First-principles data

| Crystal | Space group | Case | experimental value | Method | Result |
|---|---|---|---|---|---|
| Mg5SSe4 | #71 | +2.4% uniaxial strain along [010] | - | r2SCAN | lattice parameter along the a axis 3.804 Å; b-axis length 5.544 Å; c 19.04 Å; density 3.884 g cm⁻³; average nearest-neighbour interatomic distance 2.669 Å; shortest Se–X distance (X in the first shell) 2.680 Å |
| Lu-Ir compound LuIr | #194 | +2.4% uniaxial strain along [0001] | - | r2SCAN | lattice parameter along the a axis 4.269 Å; c 5.439 Å; density 14.21 g cm⁻³; average nearest-neighbour interatomic distance 2.767 Å; shortest Ir–X distance (X in the first shell) 2.719 Å; maximum first-shell bond length around iridium 2.815 Å |
| AlB4N5 | #119 | at 2.5 GPa | - | r2SCAN | lattice parameter along the a axis 2.638 Å; c 19.11 Å; density 3.504 g cm⁻³; average nearest-neighbour interatomic distance 1.609 Å; shortest N–X distance (X in the first shell) 1.584 Å; maximum first-shell bond length around nitrogen 1.593 Å |
| SrCu2O2 (strontium copper oxide) | #141 | +2% uniaxial strain along [001] | unstrained SrCu2O2 (I41/amd): a = 5.48, c = 9.82 Å, density = 5.54 g/cm³ (single crystal, X-ray density, X-ray diffraction) | r2SCAN | lattice parameter along the a axis 5.406 Å; c 10.04 Å; density 5.584 g cm⁻³; average nearest-neighbour interatomic distance 1.980 Å; shortest Cu–X distance (X in the first shell) 1.849 Å; maximum first-shell bond length around copper 1.849 Å |